First-principles data

In the lab, unstrained SiC (3-layer polytype, F-43m) shows a highest zone-centre phonon of 795 cm⁻¹ (Raman). With DFT (PBEsol), we obtain for 4H-SiC (No. 186) (+2% equibiaxial strain in (11-20)) (remark: without LO-TO splitting) a highest zone-center phonon frequency of 865 cm-1.
Calculations on In2GaSc3N6 (No. 8) (constrained to the In2GaAl3N6 lattice) with DFT (PBE) yield a calculated smallest direct gap of 2.211 eV.
With PET-OMat-S (machine-learned potential), we obtain for TaHf2N3 (P-6m2) a formation energy of -1.4 eV/atom.
Calculations on Sc2GaAl3N6 (No. 8) with MACE-MPA-0 (machine-learned potential) (remark: without LO-TO splitting) yield a highest zone-center phonon frequency of 660 cm-1.
Calculations on ScBiIn2O6 (No. 164) (constrained to the YBiIn2O6 lattice) with HSEsol yield a calculated smallest direct gap of 3.135 eV.
With mBJ, we obtain for Cs2Zn3N2Se (P6/mmm) (on the lattice of Cs2Zn3N2S) a calculated band gap of 1.9 eV.
With rSCAN, we obtain for In4Ga2P3As3 (No. 8) a calculated smallest direct gap of 0.819 eV.
With PBE+D3(BJ), we obtain for D019 Mg0.25Cd0.75 a density of states at the Fermi level of 0.266 states/eV per atom.
Calculations on In3P2As (No. 44) with DFT (PBEsol) yield a lowest optical phonon at the zone centre (negative if imaginary) of 55.29 cm⁻¹.
With DFT (r2SCAN), we obtain for CaCuP (No. 194) (-0.75% equibiaxial strain in (0001)) a strain normal to the (0001) plane of 0.567 %.
Experimentally, BN (P63mc) has a bulk modulus of 400 GPa (wurtzite, 300 K). With DFT (PBEsol), we obtain for w-BN (P63mc) a bulk modulus of 386 GPa.
With DFT (r2SCAN), we obtain for MgSb2 (P21/m) a density of states within about 0.2 eV of the Fermi level of 0.305 states/eV per atom.
With DFT (PBEsol), we obtain for IrPd2NiSi4 (No. 6) a mean distance from the Ir site to its 10 nearest neighbours of 2.607 Å.
Calculations on GaAl2P3 (No. 119) with GFN1-xTB (tight binding) yield an elastic constant C44 of 48.76 GPa.
With SCAN, we obtain for Ca2RuSnO6 (No. 123) (remark: doubtful: a missing or small moment may come from starting with too little spin, or none) a net magnetic moment of 0.0 μB/atom.
Calculations on Pb7SnS4Se4 (No. 65) (-0.5% equibiaxial strain in (100)) with DFT (PBEsol) yield a longest distance from Pb to its first shell of neighbours of 3.016 Å and a strain normal to the (100) plane of 0.365 %.
Calculations on YVAs2 (No. 123) with rSCAN yield a net magnetic moment of 0.0 μB/atom.
Measurements on unstrained HfGeO4 (I41/a) find a volume of 10.34 Å³/atom (diffraction). With DFT (PBEsol), we obtain for HfGeO4 (No. 88) (-3% equibiaxial strain in (001)) a volume of 10 Å³/atom.
With HSEsol, we obtain for ordered SnSe0.25S0.25Te0.5 (No. 10) (remark: doubtful: the step to a band edge, which was taken from another method's bands, may not hold here) a calculated band gap of 0.0 eV.
Calculations on TiNbS4 (Cmmm) with MACE-MPA-0 (machine-learned potential) yield a volume of 20 Å³/atom.
Calculations on TiRuO4 (No. 14) (+3% equibiaxial strain in (010)) with DFT (PBE) yield a net magnetic moment of 0.1 μB/atom.
Calculations on β-MgPd3 (No. 221) with MACE-MPA-0 (machine-learned potential) (remark: without LO-TO splitting) yield a highest zone-center phonon frequency of 229 cm-1.
With DFT (r2SCAN), we obtain for Pt2MgCoO4 (P2/m) a spin polarisation near the Fermi level of -34.60 % and a largest spin moment on one atom of 0.215 μB.
With MACE-MPA-0+D3(BJ) (machine-learned potential), we obtain for MgGeN2 (No. 160) (+0.8% equibiaxial strain in (0001)) (remark: without LO-TO splitting) a highest zone-center phonon frequency of 795 cm-1.